Calculated properties

AgCuZnSiTe4 (space group I-4) was studied in HSE06, where its calculated smallest valence-to-conduction band separation at the same k-point equals 0.95 eV and its calculated Eg^SOC equals 0.72 eV. The (10-10) surface plane of ErCo3Ni2 (space group P6/mmm) was studied in r2SCAN, where its r²SCAN adsorption energy of H2O equals -0.86 eV, its r²SCAN adsorption energy of NH3 equals -0.93 eV and its adsorption energy of H2O relative to that of NH3 at the r²SCAN level equals 0.070 eV. The (0 1 0) surface plane of Pd13Te2 (space group P-1) was studied in r2SCAN, where its work function φ equals 4.75 eV. Within rev-vdW-DF2, Nb3SeI3Br4 (space group P3m1) is found to have a mass per unit volume of 5.68 g/cm^3 and an energy above the convex hull of competing phases of 14 meV atom⁻¹. Ca8Al8O19 (space group Cm) was studied in HSE06, where its calculated band gap Eg equals 4.05 eV. Within r2SCAN, NbNiSi (space group Pnma) is found to have an area-averaged γ of the equilibrium crystal shape (ECS) of 2.525 J/m2, a surface area fraction of the dominant form on the equilibrium crystal shape of 33 %, a Wulff shape flatness of 1, an elongation of the Wulff polyhedron of 1.03, a degree of sphericity of the equilibrium crystal habit of 0.95 and a formation energy ΔEf for a 5 nm crystallite of -0.490 eV atom⁻¹. Mg3Ir4Sn (space group I4/mmm) was studied in r2SCAN, where its net magnetization equals 0.00 μ_B/atom. Within r²SCAN, against HSE06's band edges, Ga-site Mn in beta-Ga2O3 is found to have a donor level below the CBM of 1.49 eV, an acceptor ionization energy of 3.68 eV, a distance of the deepest charge transition level from the closer band edge of 1.49 eV, a defect emission peak energy of 1.63 eV and a classical energy barrier to non-radiative capture at the defect of 0.62 eV. Ca3SbN (space group Pm-3m) was studied in r2SCAN, where its mass per unit volume equals 3.73 g/cm^3, its energy above the convex hull of competing phases equals -130 meV atom⁻¹ and its E_coh per atom equals 4.02 eV atom⁻¹. Within r²SCAN0, Ba3YMg8(PO4)8 (space group P-3) is found to have a calculated smallest valence-to-conduction band separation at the same k-point of 1.78 eV, a mass per unit volume of 3.33 g/cm^3 and an energy above the convex hull of competing phases of 74 meV atom⁻¹. Within HSE06+D3, CuHg2GaTe4 (space group I-42m) is found to have a net magnetization of 0.00 μ_B/atom. In the lab, InGaS3 (P61) shows a band gap of 2.73 eV (imaging spectroscopic ellipsometry). Within HSE06, InGaS3 (space group Cmc2_1) is found to have a calculated smallest valence-to-conduction band separation at the same k-point of 2.77 eV and a calculated Eg^SOC of 2.61 eV.